crystal & space group & system & measured & functional & remark & result \\
\hline
WRu3 & Pm-3m & - & - & BLYP & - & C44 188.8 GPa; VRH Poisson's ratio 0.279; v_L (polycrystal) 5.847 km s⁻¹; aggregate shear-wave velocity V_S 3.239 km s⁻¹; Debye temperature from elastic constants 436.0 K \\
ilmenite-type MgGeO3 & R-3 & - & longitudinal speed of sound 7.97 km/s (ilmenite structure, polycrystal), transverse speed of sound 4.21 km/s (ilmenite structure, polycrystal) & PET-OMat-S (machine-learned potential) & - & C44 74.71 GPa; VRH Poisson's ratio 0.266; v_L (polycrystal) 7.718 km s⁻¹; aggregate shear-wave velocity V_S 4.358 km s⁻¹; Debye temperature from elastic constants 667.6 K \\
wurtzite beryllium selenide & - & - & - & PBE+D3 & doubtful & C44 42.24 GPa \\
SnSi4C5 & I-4 & - & - & MACE-MPA-0 (machine-learned potential) & - & C44 179.8 GPa; VRH Poisson's ratio 0.213; empirical Vickers hardness estimate 20.23 GPa; v_L (polycrystal) 9.364 km s⁻¹; aggregate shear-wave velocity V_S 5.651 km s⁻¹; Debye temperature from elastic constants 823.6 K \\
Zr5C2N3 & I4/mmm & - & - & MACE-MPA-0 (machine-learned potential) & - & C44 145.6 GPa \\
TiGe & Fm-3m & - & - & r2SCAN & - & C44 13.94 GPa; VRH Poisson's ratio 0.365 \\
BiSbSe3 & R3m & - & - & LDA & - & C44 35.82 GPa; VRH Poisson's ratio 0.243 \\
zinc silicon nitride & P3m1 & - & - & SevenNet-l3i5 (machine-learned potential) & - & C44 66.93 GPa; VRH Poisson's ratio 0.307; v_L (polycrystal) 7.825 km s⁻¹; aggregate shear-wave velocity V_S 4.130 km s⁻¹; Debye temperature from elastic constants 622.2 K \\
MoVTiN3 & P3m1 & - & - & PET-OMat-S (machine-learned potential) & - & C44 141.7 GPa \\
hexagonal tungsten monocarbide & P-6m2 & on the lattice of WN & unstrained WC (P-6m2): C44 328 GPa (single crystal, ultrasonic pulse-echo), Poisson's ratio 0.22 (298 K), longitudinal speed of sound 6.89 km/s (ultrasonic), transverse speed of sound 3980 m/s, Debye temperature 621 K (calorimetric, per gram-atom basis, average or preferred value, low-temperature heat capacity) & PET-OMat-S (machine-learned potential) & - & C44 263.0 GPa; VRH Poisson's ratio 0.223; v_L (polycrystal) 7.013 km s⁻¹; aggregate shear-wave velocity V_S 4.188 km s⁻¹; Debye temperature from elastic constants 633.0 K \\
AuSbTeSe & R3m & - & - & PET-OMAD-S (machine-learned potential) & - & C44 29.17 GPa; VRH Poisson's ratio 0.367; v_L (polycrystal) 3.445 km s⁻¹; aggregate shear-wave velocity V_S 1.579 km s⁻¹; Debye temperature from elastic constants 183.1 K \\
SrMn2SbBi & P3m1 & - & - & MACE-MPA-0 (machine-learned potential) & - & C44 21.18 GPa \\
columbium & Im-3m & - & C44 28.7 GPa (bcc, 298 K), Poisson's ratio 0.397 (293 K, isotropic aggregate), longitudinal speed of sound 4.92 km/s (polycrystal, 293 K), transverse speed of sound 2100 m/s (bcc), Debye temperature 275 K (low-temperature value) & PW91 & - & C44 10.76 GPa; VRH Poisson's ratio 0.440; v_L (polycrystal) 4.910 km s⁻¹; aggregate shear-wave velocity V_S 1.613 km s⁻¹; Debye temperature from elastic constants 207.9 K \\
chalcopyrite cadmium tin diphosphide & - & on the lattice of CdSnAs2 & unstrained CdSnP2 (chalcopyrite, I-42d): Debye temperature 264 K & LDA & doubtful & C44 37.88 GPa; VRH Poisson's ratio 0.191; v_L (polycrystal) 4.191 km s⁻¹; aggregate shear-wave velocity V_S 2.590 km s⁻¹; Debye temperature from elastic constants 282.9 K \\
SnZrBa2O6 & P4/mmm & - & - & SevenNet-l3i5+D3(BJ) (machine-learned potential) & - & C44 85.82 GPa \\
CsCl-type AlPd & - & - & melting point 1916 K (cubic, melting or decomposition, not distinguished) & r2SCAN & - & C44 92.15 GPa; melting temperature T_m 1799 K; VRH Poisson's ratio 0.346; v_L (polycrystal) 5.677 km s⁻¹; aggregate shear-wave velocity V_S 2.752 km s⁻¹; Debye temperature from elastic constants 380.1 K \\